Computed values

orthorhombic Ag2PdO2 (Immm, no. 71) by BLYP -> volume 15.5 Å³/atom; vs experiment: volume = 13.56 Å³/atom (diffraction)
chalcopyrite zinc tin diphosphide by PBE+D3 -> isotropic shear modulus 40.0 GPa, isotropic Young's modulus 101 GPa, isotropic Poisson's ratio 0.265, elastic constant C11 106 GPa, elastic constant C12 54.5 GPa, elastic constant C13 54.5 GPa